Crystal	Space group	System	measured	Method	Remark	Result
RhCo3Ni2Pt6	I4/mmm	-	-	HISS	doubtful: the cell isn't fully relaxed	theoretical VBM–CBM gap 0.00 eV
CaCoAuSi2	I-4m2	-	-	SevenNet-0 (machine-learned potential)	-	E_form -0.46 eV per atom
zinc-blende AlN	-	sheared by +4.5% between the [110] and [001] axes	unstrained AlN (zincblende, F-43m): band gap = 5.4 eV (0 K)	HSE06	-	theoretical VBM–CBM gap 4.35 eV
tetragonal Sc2MgSe4	I-4, no. 82	-	-	PET-OMat-S+D3(BJ) (machine-learned potential)	-	lowest zone-center optical phonon frequency (negative if imaginary) 63.79 1/cm
PuZn2	Fd-3m	-	-	r2SCAN	-	net spin moment 1.82 μB per atom
tetragonal Cd5TiSc4	P4/mmm, no. 123	(110) plane strained biaxially by +0.5%	-	r2SCAN	-	net spin moment 0.15 μB per atom
monoclinic NbTaGd2O8	P2, no. 3	-	-	PBEsol+SOC	-	net spin moment 1.16 μB per atom
trigonal Na5RbAs2	P3m1, no. 156	-	-	PBEsol	-	lowest zone-center optical phonon frequency (negative if imaginary) 49.69 1/cm
PtLi7	Fm-3m	-	-	vdW-DF-cx	doubtful: it includes the strain energy of another functional's geometry	E_form -0.13 eV per atom
hexagonal CuAgSe	P6_3/mmc, no. 194	-	CuAgSe (Pmmn): volume = 17.57 Å³/atom (diffraction)	r2SCAN	-	V/N 18.1 Å³/atom
cubic Ru6Zr2C	Fm-3m, no. 225	-	-	mBEEF	-	V/N 14.0 Å³/atom
orthorhombic Zn4RhIrSr2	Amm2, no. 38	-	-	PET-OMAD-S (machine-learned potential)	-	lowest zone-center optical phonon frequency (negative if imaginary) 59.94 1/cm
Cr3Si-type NiV3	-	-1% strain applied along the [111] axis	unstrained NiV3 (A15, Pm-3n): a = 4.71 Å	r2SCAN	-	unit-cell parameter a 4.636 angstrom; volumetric mass density 7.051 g/cc; mean nearest-neighbour (NN) spacing 2.384 angstrom; shortest Ni–neighbor distance in the first coordination shell 2.583 angstrom; longest Ni–neighbour distance in the first coordination sphere 2.600 angstrom; average strain perpendicular to the loading direction 0.335 %
hexagonal SnAuBa	P-6m2, no. 187	-	-	SG4	-	mean density of states in a window of roughly ±0.2 eV centred on E_F 0.458 states/eV per atom; average Fermi velocity 5.061 10⁵ m/s
rhombohedral PtSnTiS6	R3, no. 146	(0001) plane strained biaxially by +1%	-	HSE06+D3	-	V/N 21.3 Å³/atom
triclinic PdTe2Br6	P-1, no. 2	P = 8 GPa	-	MS-B86bl	-	electron band mass 0.43 m0